SnBiSbTe4, freestanding sheet by BLYP → calculated largest energy gap near the Fermi level 0.738 eV, calculated HOMO-LUMO energy gap ΔEHL 0.738 eV
MoSn2O6 (P42/mnm, #136), S substitutional on O (SO) (site 1 of 2), 1/24 substitution by HSE12s → calculated largest energy gap near the Fermi level 1.745 eV, calculated HOMO-LUMO energy gap ΔEHL 1.745 eV, cell spin magnetic moment 8 Bohr magnetons, maximum local spin moment 1.317 Bohr magnetons
CsZn4P3 (P4/mmm), K substituting for Cs, 1 in 4 by LC-ωPBE → calculated largest energy gap near the Fermi level 5.198 eV, calculated HOMO-LUMO energy gap ΔEHL 5.198 eV
Cd2OS (Cm), neutral O vacancy (site 1 of 2), 32-atom cell by r²SCAN+D3(BJ)-ATM → calculated largest energy gap near the Fermi level 1.488 eV, calculated HOMO-LUMO energy gap ΔEHL 1.488 eV
ordered Mg0.5Zn0.5O (P-4m2, #115), neutral Mg-on-Zn antisite defect (MgZn), 32-atom supercell by HISS → calculated largest energy gap near the Fermi level 4.569 eV, calculated HOMO-LUMO energy gap ΔEHL 4.569 eV; vs experimental value: Mg0.5Zn0.5O (alloy): band gap = 4.5 eV (film, metastable solid solution)
Ti3SiO8 (P2/m, #10) by HSE06 → calculated largest energy gap near the Fermi level 3.078 eV, calculated HOMO-LUMO energy gap ΔEHL 3.078 eV
Mg5ZnN4 (Pmmn), C substituting for N (6-fold site), 1 in 16 by HSE06 → calculated largest energy gap near the Fermi level 1.538 eV, calculated HOMO-LUMO energy gap ΔEHL 1.538 eV, cell spin magnetic moment 1 Bohr magnetons, maximum local spin moment 0.325 Bohr magnetons
Hf2SnS4Se2 (Cm, #8), neutral vacant Hf site (VHf) (site 1 of 2), 27-atom supercell by r²SCAN+rVV10 → calculated largest energy gap near the Fermi level 0.977 eV, calculated HOMO-LUMO energy gap ΔEHL 0.024 eV
ordered K1.5Na0.5ZnSn (Pm, #6), neutral vacant K site (VK) (site 3 of 3), 32-atom supercell by HSE06 (remark: doubtful: the moment doesn't fit the electron count, so bands are partly filled on this k-mesh) → calculated largest energy gap near the Fermi level 0.300 eV, calculated HOMO-LUMO energy gap ΔEHL 0.000 eV, cell spin magnetic moment 0.750 Bohr magnetons, maximum local spin moment 0.113 Bohr magnetons
2H-WS2 (P63/mmc), Ge substituting for S, 1 in 16 by DD-r²SCANH → calculated largest energy gap near the Fermi level 0.708 eV; vs experimental value: WS2 (layered van der Waals crystal, P63/mmc): band gap = 1.4 eV (300 K, ionic liquid-gated ambipolar transistor transfer curves)
ordered Cd0.875Zn0.125Se0.625Te0.375 (P3m1, #156) by r2SCAN → calculated largest energy gap near the Fermi level 0.536 eV, calculated HOMO-LUMO energy gap ΔEHL 0.536 eV
RbSr2O6I (R-3, #148), S substitutional on I (SI), 1/4 substitution by HSE06 → calculated largest energy gap near the Fermi level 2.661 eV, calculated HOMO-LUMO energy gap ΔEHL 1.130 eV, cell spin magnetic moment 1 Bohr magnetons, maximum local spin moment 0.161 Bohr magnetons